crystal	symmetry	system	functional	remark	average volume per atom [Å³/atom]	observed
FrK2O4Ta	I-42m	-	MS1	-	22.7	-
CdPd4SnZn2	P4/mmm	-	HSE	-	15.9	-
Ba2Cu2CoO2S2	I4/mmm	at 12 GPa	PET-OMat-S (machine-learned potential)	doubtful: it relaxed to a cell whose proportions differ from the given one's by over 8%	15.7	-
Au2CuSn	R3m	-1% biaxial strain in the (10-10) plane	vdW-DF-cx	-	18.9	-
Cd2Cl2F4InTl	I4mm	at a pressure of 2 GPa	r2SCAN+SOC	-	20.2	-
Ti3AlN2	P63/mmc	-	GGA-PBEsol	-	11.7	-
Br3FH2Sc2	P3m1	-	rVV10	-	17.2	-
In4P4SZn	R3m	-	HSE12s	-	24.7	-
kesterite Cu2ZnSnSe4	I-4	-	r2SCAN+D3(BJ)-ATM	-	22.8	Cu2ZnSnSe4 (I-42m): volume = 22.93 Å³/atom (diffraction)
hawleyite (CdS)	-	-	GGA-PBEsol	-	24.7	volume = 24.81 Å³/atom (diffraction)
La2O2PbSn	P4mm	-	HISS	-	23.7	-
Al2GaN3	Immm	-2.4% strain applied along the [010] axis	PET-MAD-S 1.6 (machine-learned potential)	-	8.5	-
ZrO2	Pca21	-	rigid-ion Morse (force field)	-	11.4	volume = 11.28 Å³/atom (diffraction)
spinel CdIn2O4	Fd-3m	-1% strain applied along the [001] axis	PET-OMat-S (machine-learned potential)	-	14.5	unstrained CdIn2O4 (Fd-3m): volume = 13.75 Å³/atom (diffraction)
KNa2O4V	I-42m	at a pressure of 7.5 GPa	r2SCAN+D3(BJ)	-	13.0	-
LuScCu2O2Se2	P4mm	-	HSE	-	15.4	-
Hg2MgS6Zn3	P3m1	-	r²SCAN	-	22.1	-
Zr2PdSb3	P-4m2	+1.5% biaxial strain in the (001) plane	GGA-PBEsol	-	22.1	-
KO3Ta	Pm-3m	-	GGA-PBEsol	-	12.7	volume = 12.69 Å³/atom (298 K, diffraction)
Al5Y4Zr	P4/mmm	-	r²SCAN	-	22.6	-
AuCoNSr2	P4/mmm	-	HSE	-	20.6	-
Y3AuAl3Ge2	P-62m	-	OFR2	-	19.8	-
Hf10PbSi	C2/m	-	r²SCAN	-	21.4	-
AlAs2Ga3PSb	P1	-	GFN1-xTB (tight binding)	-	24.1	-